Calculated properties

- Fe8TaZrHf2 [P3m1]: DFT (r2SCAN) volume 14.4 Å³/atom
- TaGaCo2S6 [P3m1]: r2SCAN+rVV10 volume 17.0 Å³/atom
- Ir2SiO7 [C2/c]: DFT (r2SCAN) volume 9.6 Å³/atom
- ordered Zr0.5Ti0.5Mn2 [P6_3mc]: DFT (r2SCAN) volume 15.5 Å³/atom
- Co3Mn2 [R-3m]: DFT (r2SCAN) volume 12.0 Å³/atom
- In3C2 [P4/mmm]: DFT (r2SCAN) volume 24.1 Å³/atom
- MgLi5SbTe2 [P3m1]: r2SCAN+rVV10 volume 23.3 Å³/atom
- Cr2O5B [C2/c]: r2SCAN+U volume 8.9 Å³/atom
- Co3Hf2As [P6_3/mmc]: DFT (r2SCAN) volume 13.7 Å³/atom
- SnGeSiS6 [P-1]: r2SCAN+rVV10 volume 23.9 Å³/atom
- W3O5 [P-1]: DFT (r2SCAN) volume 12.1 Å³/atom
- TaFe2Ca2N5 [P2_1/c]: DFT (r2SCAN) volume 14.0 Å³/atom
- xenon(II) bromide (XeBr2) [Pmc2_1]: r2SCAN+rVV10 volume 41.6 Å³/atom
- WSnO3 [P1]: r2SCAN+rVV10 volume 14.7 Å³/atom
- Bi2Te3 [C2/m]: r2SCAN+rVV10 volume 34.7 Å³/atom [expt.: Bi2Te3 (R-3m): volume 33.87 Å³/atom (diffraction)]
- V2FeCu2KO9 [Cmcm]: r2SCAN+U volume 15.0 Å³/atom
- NiP2Se7 [C2/m]: r2SCAN+rVV10 volume 24.6 Å³/atom
- Nb2Ti3Sb [P-3c1]: DFT (r2SCAN) volume 18.0 Å³/atom
- TlGeSe3 [Cc]: DFT (r2SCAN) volume 30.2 Å³/atom
- HfYGe2N5 [Cmme]: DFT (r2SCAN) volume 12.7 Å³/atom
- RhFe3Ca2As4 [P4_2/mcm]: DFT (PBEsol) volume 16.2 Å³/atom
- MgBeSiC2 [P3m1]: DFT (r2SCAN) volume 9.5 Å³/atom
- PdGeO4 [I4_1md]: DFT (r2SCAN) volume 10.0 Å³/atom
- Ga2SiN3 [Cm]: DFT (r2SCAN) volume 10.9 Å³/atom